Calculated properties

HSE06 hybrid DFT run on CuSrF5 (C2/c, #15) finished: volume per atom = 15 Å³ per atom
r2SCAN meta-GGA run on PdCrO4 (Pmn21) finished: volume per atom = 13 Å³ per atom
r2SCAN+rVV10 run on Ba4P2O (I4/mmm, #139) finished: volume per atom = 31 Å³ per atom
r2SCAN+rVV10 run on TaRuRb2O6 (Imm2, #44) finished: volume per atom = 15 Å³ per atom
r2SCAN meta-GGA run on AgCuF6 (R-3) finished: volume per atom = 12 Å³ per atom
r2SCAN+U run on Co2O(SeO4)Cl (P21/m) finished: volume per atom = 14 Å³ per atom
r2SCAN meta-GGA run on HgPd3Sr2 (R-3m, #166) finished: volume per atom = 22 Å³ per atom
r2SCAN meta-GGA run on LaKO2 (I41/amd, #141) finished: volume per atom = 18 Å³ per atom; vs experiment: LaKO2 (R-3m): volume = 18.49 Å³/atom (diffraction)
GGA-PBE run on Sn4RuMg (I4/mcm, #140) finished: volume per atom = 22 Å³ per atom; vs experiment: volume = 21.21 Å³/atom (diffraction)
r2SCAN+rVV10 run on Tl4SnSe3S (Cc) finished: volume per atom = 30 Å³ per atom
vdW-DF-cx run on CuI (copper monoiodide) (C2/m, #12) finished: volume per atom = 27 Å³ per atom; vs experiment: CuI (F-43m): volume = 29.08 Å³/atom (diffraction)
HSEsol run on CdCsSb (P-6m2, #187) finished: volume per atom = 39 Å³ per atom
LAK run on CaLiP (P63/mmc, #194) finished: volume per atom = 19 Å³ per atom
GGA-PBEsol run on Ca3Na2Sb4 (P21/c, #14) finished: volume per atom = 28 Å³ per atom
r2SCAN+U run on NiCuLa2O6 (C2/m, #12) finished: volume per atom = 11 Å³ per atom
r2SCAN meta-GGA run on NbLiCl3 (R3c, #161) finished: volume per atom = 21 Å³ per atom
r2SCAN+rVV10 run on Fe2O3(OH) (Pmc21) finished: volume per atom = 9 Å³ per atom
GGA-PBE run on ZnKP (P63/mmc, #194) finished: volume per atom = 25 Å³ per atom; vs experiment: volume = 24.48 Å³/atom (diffraction)
r2SCAN meta-GGA run on RhBe3N3 (P63/mmc, #194) finished: volume per atom = 8 Å³ per atom
GGA-PBE run on AgCa9 (Cmcm, #63) finished: volume per atom = 39 Å³ per atom
r2SCAN meta-GGA run on double perovskite CdSr2TeO6 finished: volume per atom = 14 Å³ per atom
r2SCAN meta-GGA run on Ni7CoH (F-43m, #216) finished: volume per atom = 10 Å³ per atom
r2SCAN meta-GGA run on Fe4Co3Si (Im-3m) finished: volume per atom = 11 Å³ per atom
r2SCAN meta-GGA run on BaLaMgTaO6 (I-4) finished: volume per atom = 13 Å³ per atom
r2SCAN meta-GGA run on GdRh3Pb2 (P-3m1) finished: volume per atom = 19 Å³ per atom
GGA-PBE run on SnCuF6 (P-1, #2) finished: volume per atom = 15 Å³ per atom; vs experiment: volume = 13.44 Å³/atom (diffraction)
r2SCAN+rVV10 run on Tl2ZrB2O6 (P-3, #147) finished: volume per atom = 15 Å³ per atom
r2SCAN+rVV10 run on Si2O3(OH)2·2H2O (Pna21, #33) finished: volume per atom = 12 Å³ per atom
r2SCAN meta-GGA run on Hf5Mg2S8 (P2/m, #10) finished: volume per atom = 18 Å³ per atom
r2SCAN+U run on Fe4LaSi3O12 (R-3, #148) finished: volume per atom = 9 Å³ per atom
HSE06 hybrid DFT run on RuNi2Li3O6 (C2/m, #12) finished: volume per atom = 9 Å³ per atom
r2SCAN+rVV10 run on CrLiBr3 (R3c, #161) finished: volume per atom = 23 Å³ per atom